Simulation summary

| compound | symmetry | functional | result | experimental value |
|---|---|---|---|---|
| orthorhombic Po4Ra5S | Immm | r2SCAN+rVV10 | zz component of the S electric-field-gradient tensor in its principal axis system -1.64 ×10²¹ V/m²; η of the EFG at S 0.99; magnitude of the S quadrupole coupling constant 2.75 MHz; highest zero-field quadrupole resonance frequency of the S nuclei 1.58 MHz | - |
| trigonal BiO6PtSr | P312 | r²SCAN | zz component of the Sr electric-field-gradient tensor in its principal axis system -4.71 ×10²¹ V/m²; η of the EFG at Sr 0.00; magnitude of the Sr quadrupole coupling constant 34.7 MHz; highest zero-field quadrupole resonance frequency of the Sr nuclei 5.79 MHz; zz component of the Bi electric-field-gradient tensor in its principal axis system 21.2 ×10²¹ V/m²; η of the EFG at Bi 0.00 | - |
| Zr2FeIr2CuAl2 | P-4m2 | r²SCAN | zz component of the Zr electric-field-gradient tensor in its principal axis system 0.95 ×10²¹ V/m²; η of the EFG at Zr 0.65; magnitude of the Zr quadrupole coupling constant 4.04 MHz; highest zero-field quadrupole resonance frequency of the Zr nuclei 1.13 MHz; zz component of the Fe electric-field-gradient tensor in its principal axis system -0.94 ×10²¹ V/m²; η of the EFG at Fe 0.00 | - |
| hexagonal CHfInTi | P6_3mc | r²SCAN | zz component of the C electric-field-gradient tensor in its principal axis system 0.26 ×10²¹ V/m²; η of the EFG at C 0.00 | - |
| triclinic CrF8In2Pb | P-1 | r2SCAN+U | zz component of the Pb electric-field-gradient tensor in its principal axis system -16.5 ×10²¹ V/m²; η of the EFG at Pb 0.92; zz component of the In electric-field-gradient tensor in its principal axis system -13.5 ×10²¹ V/m²; η of the EFG at In 0.33; magnitude of the In quadrupole coupling constant 252 MHz; highest zero-field quadrupole resonance frequency of the In nuclei 41.6 MHz | - |
| tetragonal RhRuScZr | P4mm | r²SCAN | zz component of the Sc electric-field-gradient tensor in its principal axis system 0.08 ×10²¹ V/m²; η of the EFG at Sc 0.00; magnitude of the Sc quadrupole coupling constant 0.439 MHz; highest zero-field quadrupole resonance frequency of the Sc nuclei 0.094 MHz; zz component of the Zr electric-field-gradient tensor in its principal axis system 1.08 ×10²¹ V/m²; η of the EFG at Zr 0.00 | - |
| LaGeTe3 | P21/c | r2SCAN+rVV10 | zz component of the La electric-field-gradient tensor in its principal axis system -5.58 ×10²¹ V/m²; η of the EFG at La 0.82; magnitude of the La quadrupole coupling constant 27.8 MHz; highest zero-field quadrupole resonance frequency of the La nuclei 5.53 MHz; zz component of the Ge electric-field-gradient tensor in its principal axis system -4.92 ×10²¹ V/m²; η of the EFG at Ge 0.47 | - |
| tetragonal GaGe3Pt4Sr2 | P-4m2 | r²SCAN | zz component of the Sr electric-field-gradient tensor in its principal axis system 1.35 ×10²¹ V/m²; η of the EFG at Sr 0.22; magnitude of the Sr quadrupole coupling constant 9.94 MHz; highest zero-field quadrupole resonance frequency of the Sr nuclei 1.65 MHz; zz component of the Ga electric-field-gradient tensor in its principal axis system -2.58 ×10²¹ V/m²; η of the EFG at Ga 0.00 | - |
| Zr4CuInN2 | P-6m2 | r²SCAN | zz component of the Cu electric-field-gradient tensor in its principal axis system -7.18 ×10²¹ V/m²; η of the EFG at Cu 0.00; magnitude of the Cu quadrupole coupling constant 38.2 MHz; highest zero-field quadrupole resonance frequency of the Cu nuclei 19.1 MHz; zz component of the In electric-field-gradient tensor in its principal axis system -24.1 ×10²¹ V/m²; η of the EFG at In 0.00 | - |
| orthorhombic In | Fddd | r²SCAN | zz component of the In electric-field-gradient tensor in its principal axis system -1.36 ×10²¹ V/m²; η of the EFG at In 0.35; magnitude of the In quadrupole coupling constant 25.3 MHz; highest zero-field quadrupole resonance frequency of the In nuclei 4.18 MHz | In (I4/mmm): quadrupole coupling 45.24 MHz (for In, for ¹¹⁵In, at 4.2 K, by nuclear quadrupole resonance, on a polycrystal) |
| Ca2Ir4Ga3Sn | P-4m2 | r²SCAN | zz component of the Ca electric-field-gradient tensor in its principal axis system 0.31 ×10²¹ V/m²; η of the EFG at Ca 0.34; magnitude of the Ca quadrupole coupling constant 0.308 MHz; highest zero-field quadrupole resonance frequency of the Ca nuclei 0.065 MHz; zz component of the Sn electric-field-gradient tensor in its principal axis system -4.13 ×10²¹ V/m²; η of the EFG at Sn 0.00 | - |
| hexagonal AlBCaNi3 | P6/mmm | r²SCAN | zz component of the Ni electric-field-gradient tensor in its principal axis system 1.19 ×10²¹ V/m²; η of the EFG at Ni 0.88; magnitude of the Ni quadrupole coupling constant 4.66 MHz; highest zero-field quadrupole resonance frequency of the Ni nuclei 2.61 MHz; zz component of the Al electric-field-gradient tensor in its principal axis system -2.56 ×10²¹ V/m²; η of the EFG at Al 0.00 | - |
| tetragonal Pt6SbV | P4/mmm | r²SCAN | zz component of the V electric-field-gradient tensor in its principal axis system -1.15 ×10²¹ V/m²; η of the EFG at V 0.00; magnitude of the V quadrupole coupling constant 1.44 MHz; highest zero-field quadrupole resonance frequency of the V nuclei 0.309 MHz; zz component of the Sb electric-field-gradient tensor in its principal axis system 1.24 ×10²¹ V/m²; η of the EFG at Sb 0.00 | - |
| monoclinic AgGa3Sc3 | C2/m | r²SCAN | zz component of the Ag electric-field-gradient tensor in its principal axis system 6.50 ×10²¹ V/m²; η of the EFG at Ag 0.38 | - |
| LaInTe2 | Amm2 | r2SCAN+rVV10 | zz component of the La electric-field-gradient tensor in its principal axis system 2.08 ×10²¹ V/m²; η of the EFG at La 0.31; magnitude of the La quadrupole coupling constant 10.4 MHz; highest zero-field quadrupole resonance frequency of the La nuclei 2.20 MHz; zz component of the In electric-field-gradient tensor in its principal axis system -13.6 ×10²¹ V/m²; η of the EFG at In 0.34 | - |
| tetragonal LaLiOS | P4/nmm | r²SCAN | zz component of the Li electric-field-gradient tensor in its principal axis system 0.008 ×10²¹ V/m²; η of the EFG at Li 0.00; magnitude of the Li quadrupole coupling constant 0.0075 MHz; highest zero-field quadrupole resonance frequency of the Li nuclei 0.0038 MHz; zz component of the La electric-field-gradient tensor in its principal axis system 8.88 ×10²¹ V/m²; η of the EFG at La 0.00 | - |